Crystal; Space group; Functional; Mean atomic volume [Å³/atom]; observed
AuCuAl4; No. 67; EAM (force field); 17.3; -
MnGa; No. 198; PET-OMat-S (machine-learned potential); 14.0; -
BaSrMgWO6; F-43m; r2SCAN meta-GGA; 12.9; -
HfTi2Nb2C2N3; No. 44; PET-OMat-S (machine-learned potential); 10.9; -
PtSeTe; No. 156; DFT (PBEsol); 21.8; -
BaAg2SnS4; No. 23; SevenNet-l3i5 (machine-learned potential); 26.2; volume 24.78 Å³/atom (diffraction)
CoPt; No. 10; DFT (PBEsol); 12.9; CoPt (P4/mmm): volume 13.34 Å³/atom (diffraction)
PdNiZn2; No. 47; DFT (PBE); 13.3; -
chalcopyrite CuGaSe2; -; MACE-MPA-0 (machine-learned potential); 22.7; volume 21.76 Å³/atom (293 K, diffraction)
zinc-blende InSb; No. 216; WC; 35.2; volume 34.12 Å³/atom (diffraction)
Zn2SeTe; No. 115; PET-OMAD-S (machine-learned potential); 25.1; -
alpha-Sn; -; r2SCAN meta-GGA; 35.4; volume 34.19 Å³/atom (diffraction)
In2GaAlSb4; Pmm2; PBE+D3(BJ); 32.3; -
orthorhombic SrNbO3; -; DFT (PBEsol); 12.9; volume 13.07 Å³/atom (diffraction)
Pb2O3; No. 14; PET-OMat-S (machine-learned potential); 16.3; volume 15.28 Å³/atom (diffraction)
YScAl2N4; No. 47; PBE+D2; 11.1; -